SnCuO2 [P4mm]
functional: PBE+D3(BJ)
formation energy per atom: -0.79 eV/atom

ordered Sc0.6Al0.4N [C2/m]
functional: r2SCAN
remark: doubtful: it includes the strain energy of another functional's geometry
formation energy per atom: -1.82 eV/atom

Mg3PAs [Cmme]
functional: PET-OMAD-S (machine-learned potential)
formation energy per atom: -0.45 eV/atom

TaWCo6 intermetallic [P-6m2]
functional: PBE
formation energy per atom: -0.16 eV/atom

tungsten titanium nitride (WTiN2) [P-3m1]
functional: SevenNet-l3i5 (machine-learned potential)
formation energy per atom: -0.89 eV/atom

TiNiGe2 [Pmn21]
functional: PBEsol
formation energy per atom: -0.40 eV/atom

SiGe3O8 [C2]
functional: PBEsol
formation energy per atom: -1.95 eV/atom

KInTe2 [I4/mcm]
functional: PBEsol
formation energy per atom: -0.68 eV/atom

PtInGa intermetallic [F-43m]
functional: PBE
formation energy per atom: -0.48 eV/atom

ordered Si0.5Sn0.5 [Pmma]
functional: PBE
remark: doubtful: it includes the strain energy of another functional's geometry
formation energy per atom: 0.17 eV/atom

Pd2In3 intermetallic [P-3m1]
functional: PBE
formation energy per atom: -0.47 eV/atom
lab value: formation enthalpy = -276.1 kJ/mol (powder, 320 K, tin solution calorimetry)

niobium oxide (Nb2O5) [Cm]
functional: PBEsol
formation energy per atom: -2.73 eV/atom
lab value: Nb2O5 (phase not stated): formation enthalpy = -454 kcal/mol (298 K)

gold gallium telluride (AuGaTe2) [P3m1]
functional: PBE
formation energy per atom: -0.18 eV/atom

TaMo2 [Fmmm]
functional: r²SCAN+SOC
remark: doubtful: it includes the strain energy of another functional's geometry
formation energy per atom: -0.09 eV/atom

Na3SI [Pm-3m]
functional: r2SCAN
formation energy per atom: -1.36 eV/atom

L10 NiCu
functional: PBEsol
remark: doubtful: it includes the strain energy of another functional's geometry
formation energy per atom: 0.06 eV/atom

Ti2NbAl3 [P-3m1]
functional: MACE-MPA-0 (machine-learned potential)
formation energy per atom: -0.27 eV/atom

nickel silicide (NiSi2) [Fm-3m]
functional: PBE
remark: doubtful: it includes the strain energy of another functional's geometry
formation energy per atom: -0.31 eV/atom
lab value: formation enthalpy = -87 kJ/mol

Ta3WMo2 intermetallic [Amm2]
functional: r2SCAN
formation energy per atom: -0.09 eV/atom

Cd2I3Cl [R-3m], sheet, 1 layer
functional: SevenNet-l3i5+D3(BJ) (machine-learned potential)
formation energy per atom: -0.87 eV/atom

cesium palladium platinum selenide (Cs2PdPt2Se4) [Fmmm]
functional: rev-vdW-DF2
formation energy per atom: -0.68 eV/atom

alpha-NaS [P-62m]
functional: PET-OMAD-S (machine-learned potential)
formation energy per atom: -0.84 eV/atom
lab value: formation enthalpy = -94.9 kcal/mol for Na2S2 (298 K)

Pt2SSe3 [P2/m], sheet, 1 layer
functional: PET-OMat-S (machine-learned potential)
remark: doubtful: it includes the strain energy of another functional's geometry
formation energy per atom: -0.37 eV/atom

ZrSiC2 [R3m]
functional: PBEsol
formation energy per atom: 0.03 eV/atom